## Heusler MnNi$_2$Al, -1.5% uniaxial strain along [001]
DFT-PBEsol results
theoretical density: 7.115 g/cm3
average distance from each atom to its closest neighbor: 2.472 Å
minimum first-shell distance around Al: 2.472 Å
distance from Al to its farthest first-shell neighbor: 2.472 Å
mean lateral strain ε$_{lat}$: 0.687 %

## Ba$_2$ZrNbO$_6$ (space group P4/mmm)
DFT-PBE results
theoretical density: 6.295 g/cm3
average distance from each atom to its closest neighbor: 2.242 Å
a-axis length: 5.914 Å
lattice constant c: 4.184 Å
Nb-site bond length averaged over the 6 nearest neighbours: 2.062 Å

## PbI$_2$ (lead iodide) (space group P4$_2$/mnm)
DFT-PBEsol results
theoretical density: 5.674 g/cm3
average distance from each atom to its closest neighbor: 3.193 Å
a-axis length: 7.550 Å
lattice constant c: 4.734 Å
I-site bond length averaged over the 3 nearest neighbours: 3.194 Å
measured: PbI2 (hexagonal, P-3m1): density 6160 kg/m³ (298 K)

## NiO (nickel oxide) (space group P4/nmm)
rev-vdW-DF2 results
theoretical density: 5.955 g/cm3
average distance from each atom to its closest neighbor: 1.901 Å
a-axis length: 3.716 Å
lattice constant c: 3.017 Å
Ni-site bond length averaged over the 4 nearest neighbours: 1.901 Å
measured: NiO (bunsenite, Fm-3m): density 6.809 g/cm³ (X-ray)

## Au$_2$Cu$_2$InSb (space group I4mm)
DFT-PBEsol results
theoretical density: 11.82 g/cm3
average distance from each atom to its closest neighbor: 2.675 Å
a-axis length: 4.059 Å
lattice constant c: 12.92 Å
In-site bond length averaged over the 9 nearest neighbours: 2.860 Å

## CrMoCSi (space group R3m)
DFT (r2SCAN) results
theoretical density: 6.662 g/cm3
average distance from each atom to its closest neighbor: 2.151 Å
a-axis length: 2.921 Å
Cr-site bond length averaged over the 3 nearest neighbours: 1.954 Å

## SbGaPAs (space group R3m)
DFT-PBE results
theoretical density: 4.210 g/cm3
average distance from each atom to its closest neighbor: 2.517 Å
a-axis length: 3.905 Å
lattice constant c: 26.64 Å
Sb-site bond length averaged over the 4 nearest neighbours: 3.005 Å

## InVO$_3$ (space group Pnma)
DFT-PBEsol results
theoretical density: 6.665 g/cm3
average distance from each atom to its closest neighbor: 2.020 Å
a-axis length: 5.343 Å
length of lattice vector b: 7.641 Å
lattice constant c: 5.217 Å
V-site bond length averaged over the 6 nearest neighbours: 1.995 Å

## Mg$_2$PI (space group R3m)
PBE+D3(BJ) results
theoretical density: 2.951 g/cm3
average distance from each atom to its closest neighbor: 2.534 Å
a-axis length: 4.285 Å
lattice constant c: 21.92 Å
P-site bond length averaged over the 4 nearest neighbours: 2.454 Å

## MnFeCoAl (space group F-43m)
DFT-PBEsol results
theoretical density: 7.388 g/cm3
average distance from each atom to its closest neighbor: 2.430 Å
a-axis length: 5.613 Å
Co-site bond length averaged over the 8 nearest neighbours: 2.430 Å
measured: a = 5.79 Å (powder XRD)

## AgLi$_7$O$_4$ (space group R$\bar{3}$m)
DFT-PBEsol results
theoretical density: 2.437 g/cm3
average distance from each atom to its closest neighbor: 1.816 Å
a-axis length: 5.969 Å
lattice constant c: 14.60 Å
Li-site bond length averaged over the 2 nearest neighbours: 1.803 Å

## body-centered cubic vanadium
DFT-PBEsol results
theoretical density: 6.527 g/cm3
average distance from each atom to its closest neighbor: 2.563 Å
a-axis length: 2.959 Å
V-site bond length averaged over the 8 nearest neighbours: 2.563 Å
measured: density 6.09 g/cm³ (298 K, X-ray density), a = 3.028 Å (bcc, calcium-reduced metal)

## SrMg (space group Pm$\bar{3}$m)
DFT-PBEsol results
theoretical density: 2.633 g/cm3
average distance from each atom to its closest neighbor: 3.579 Å
a-axis length: 4.133 Å
Mg-site bond length averaged over the 8 nearest neighbours: 3.579 Å
measured: a = 3.91 Å (B2)

## Be$_3$ZnS$_2$Se$_2$ (space group I4/mmm)
DFT-PBE results
theoretical density: 4.364 g/cm3
average distance from each atom to its closest neighbor: 2.357 Å
a-axis length: 4.982 Å
lattice constant c: 9.645 Å
Be-site bond length averaged over the 6 nearest neighbours: 2.448 Å

## Zr2GeSiO8 (space group Cmm2)
DFT-PBEsol results
theoretical density: 5.365 g/cm3
average distance from each atom to its closest neighbor: 1.875 Å
a-axis length: 6.437 Å
length of lattice vector b: 6.485 Å
lattice constant c: 6.097 Å
Zr-site bond length averaged over the 6 nearest neighbours: 2.082 Å

## TaCoTi (space group P3m1)
DFT-PBE results
theoretical density: 10.54 g/cm3
average distance from each atom to its closest neighbor: 2.612 Å
a-axis length: 4.285 Å
lattice constant c: 2.850 Å
Ti-site bond length averaged over the 8 nearest neighbours: 2.720 Å

## Ca$_4$Sc$_2$Mn$_2$O$_{11}$ (space group P4/mmm)
DFT-PBE results
remark: not the ground state
theoretical density: 3.841 g/cm3
average distance from each atom to its closest neighbor: 2.054 Å
a-axis length: 5.533 Å
lattice constant c: 7.571 Å
Sc-site bond length averaged over the 5 nearest neighbours: 1.991 Å

## LiZnN (lithium zinc nitride) (space group P4$_2$/mmc)
DFT-PBE results
theoretical density: 4.708 g/cm3
average distance from each atom to its closest neighbor: 2.146 Å
measured: LiZnN (antifluorite type, F-43m): density 4.61 g/cm³

## Hg$_6$TeS$_2$Se$_3$ (space group Cm)
DFT-PBE results
theoretical density: 7.281 g/cm3
average distance from each atom to its closest neighbor: 2.571 Å
a-axis length: 23.04 Å
length of lattice vector b: 4.281 Å
lattice constant c: 7.550 Å
angle between the a and c axes of the conventional cell: 91.04 degrees

## RuCu (space group C2/m)
DFT-PBE results
theoretical density: 10.48 g/cm3
average distance from each atom to its closest neighbor: 2.504 Å
a-axis length: 8.676 Å
length of lattice vector b: 2.677 Å
lattice constant c: 4.560 Å
angle between the a and c axes of the conventional cell: 99.89 degrees

## titanium dioxide-II (space group Pbcn)
DFT-PBE results
theoretical density: 4.211 g/cm3
average distance from each atom to its closest neighbor: 1.880 Å
a-axis length: 4.583 Å
length of lattice vector b: 5.575 Å
lattice constant c: 4.931 Å
Ti-site bond length averaged over the 6 nearest neighbours: 1.990 Å
measured: density 4350 kg/m³ (α-PbO2 type, theoretical density from unit cell), a = 4.531, b = 5.501, c = 4.906 Å (powder, on the paper's own axes)

## M'-type lutetium tantalate, at 5 GPa
DFT (r2SCAN) results
theoretical density: 10.03 g/cm3
average distance from each atom to its closest neighbor: 1.963 Å
shortest Ta nearest-neighbor distance: 1.868 Å
measured: LuTaO4 (phase not stated) at ambient pressure: density 9.75 g/cm³

## NbReS3Se (space group P3m1)
PBE+D3(BJ) results
theoretical density: 6.811 g/cm3
average distance from each atom to its closest neighbor: 2.444 Å
a-axis length: 3.292 Å
lattice constant c: 11.80 Å
Nb-site bond length averaged over the 6 nearest neighbours: 2.513 Å

## ordered In$_{0.5}$Ga$_{0.5}$As$_{0.5}$Sb$_{0.5}$ (space group Cm)
r2SCAN+rVV10 results
theoretical density: 5.583 g/cm3
average distance from each atom to its closest neighbor: 2.559 Å
a-axis length: 15.99 Å
length of lattice vector b: 4.289 Å
lattice constant c: 7.455 Å
angle between the a and c axes of the conventional cell: 117.5 degrees

## chalcopyrite copper indium telluride
DFT-PBE results
theoretical density: 5.748 g/cm3
average distance from each atom to its closest neighbor: 2.673 Å
a-axis length: 6.297 Å
lattice constant c: 12.64 Å
In-site bond length averaged over the 4 nearest neighbours: 2.859 Å
measured: density 6.1 g/cm³ (chalcopyrite), a = 6.2, c = 12.44 Å

## TaFe$_6$Si$_6$ (space group Cmmm)
DFT-PBE results
remark: doubtful
theoretical density: 7.173 g/cm3
average distance from each atom to its closest neighbor: 2.418 Å
a-axis length: 4.861 Å
length of lattice vector b: 8.426 Å
lattice constant c: 7.738 Å
Ta-site bond length averaged over the 20 nearest neighbours: 2.971 Å

## CuScW$_2$O$_8$ (space group P2)
DFT-PBEsol results
theoretical density: 7.425 g/cm3
average distance from each atom to its closest neighbor: 1.896 Å
a-axis length: 4.754 Å
length of lattice vector b: 5.727 Å
lattice constant c: 4.963 Å
angle between the a and c axes of the conventional cell: 90.85 degrees

## CrMoO6 (space group Cmmm)
DFT-PBE results
theoretical density: 3.596 g/cm3
average distance from each atom to its closest neighbor: 1.823 Å
a-axis length: 7.249 Å
length of lattice vector b: 12.57 Å
lattice constant c: 7.419 Å
Cr-site bond length averaged over the 6 nearest neighbours: 1.823 Å

## HfSiCSn (space group P3m1)
DFT (LDA) results
theoretical density: 8.147 g/cm3
average distance from each atom to its closest neighbor: 2.236 Å
a-axis length: 3.188 Å
lattice constant c: 15.62 Å
mean distance between the Hf site and its first-shell neighbors: 2.732 Å

## CaCu2Ge2 (space group I4/mmm)
DFT-PBEsol results
theoretical density: 6.122 g/cm3
average distance from each atom to its closest neighbor: 2.565 Å
a-axis length: 4.098 Å
lattice constant c: 10.09 Å
Cu-site bond length averaged over the 4 nearest neighbours: 2.419 Å
measured: a = 4.14, c = 10.23 Å

## Zn$_3$GeO$_4$ (space group Cm)
r2SCAN+rVV10 results
theoretical density: 5.726 g/cm3
average distance from each atom to its closest neighbor: 1.966 Å
a-axis length: 5.699 Å
length of lattice vector b: 3.292 Å
lattice constant c: 10.46 Å
angle between the a and c axes of the conventional cell: 100.4 degrees

## RuWCN (space group P3m1)
DFT (r2SCAN) results
theoretical density: 12.65 g/cm3
average distance from each atom to its closest neighbor: 2.103 Å
a-axis length: 2.875 Å
lattice constant c: 11.40 Å
W-site bond length averaged over the 6 nearest neighbours: 2.160 Å